We ran DFT-r2SCAN on Ba₆Au₅P [Immm, #71] and found that its volume is 31.4 Å³/atom.
When C7H8N2O4 [P-1] is calculated with r2SCAN+rVV10, the volume is 9.3 Å³/atom. As measured, C7H8N2O4 (P-1) has a volume of 9.98 Å³/atom (294 K, diffraction).
When InGa9Sn2 [P4/mmm] is calculated with DFT-r2SCAN, the volume is 20.6 Å³/atom.
When Zr₃NbN [Pm-3m, #221] is calculated with DFT-r2SCAN, the volume is 18.2 Å³/atom.
When Y2MgAl2 [P4/mbm] is calculated with DFT-r2SCAN, the volume is 24.5 Å³/atom.
We ran DFT-r2SCAN on Cs₂CdZn₃F₁₂ [R-3m, #166] and found that its volume is 16.1 Å³/atom.
When Rb3K4O4 [Amm2] is calculated with DFT-r2SCAN, the volume is 23.1 Å³/atom.
We ran DFT-r2SCAN on EuCo₂P₂ [I4/mmm, #139] and found that its volume is 15.4 Å³/atom.
We ran r2SCAN+U on MnRh₂O₆ [P4₂/mnm, #136] and found that its volume is 10.0 Å³/atom.
We ran DFT-r2SCAN on NaCuMnSe2 [P3m1] and found that its volume is 20.8 Å³/atom.
When YHfCu₁₀ [Pmmm, #47] is calculated with DFT-r2SCAN, the volume is 14.0 Å³/atom.
We ran r2SCAN+rVV10 on Cs₂NaCmBr₆ [Fm-3m, #225] and found that its volume is 36.2 Å³/atom.